DFT results

In experiments on BaZr(BO3)2 (R3c), the volume is 13.07 Å³/atom (diffraction). r2SCAN+rVV10 predicts that barium zirconium borate (space group R3̄, no. 148) has a cell volume per atom of 12.9 Å^3/atom.

DFT-r2SCAN gives Nd₂TiVO₆ (space group P4/mnc, no. 128) a cell volume per atom of 11.8 Å^3/atom.

r2SCAN+rVV10 predicts that SbSe3 (space group I4/mmm) has a cell volume per atom of 24.7 Å^3/atom.

r2SCAN+rVV10 gives YAgTa₂Te₆ (space group P1̄, no. 2) a cell volume per atom of 28.6 Å^3/atom.

r2SCAN+rVV10 predicts that Hg₄SiO₄ (space group P4₂/mmc, no. 131) has a cell volume per atom of 19.1 Å^3/atom.

DFT-r2SCAN predicts that Re₃MnC (space group P6₃mc, no. 186) has a cell volume per atom of 12.8 Å^3/atom.

DFT-r2SCAN predicts that Fe2Al5 (space group P4/mmm) has a cell volume per atom of 14.4 Å^3/atom.

DFT-r2SCAN predicts that CaMn2GeN4 (space group Cmcm) has a cell volume per atom of 11.4 Å^3/atom.

DFT-r2SCAN gives Nb3Ni2Si3 (space group Cmcm) a cell volume per atom of 13.9 Å^3/atom.

DFT-r2SCAN gives Ga2SbP (space group I-42d) a cell volume per atom of 24.1 Å^3/atom.

DFT-r2SCAN predicts that ThFeCo₄ (space group P6̄m2, no. 187) has a cell volume per atom of 14.4 Å^3/atom.

r2SCAN+rVV10 gives MgZn₂Sb₂As₄ (space group C2/m, no. 12) a cell volume per atom of 22.3 Å^3/atom.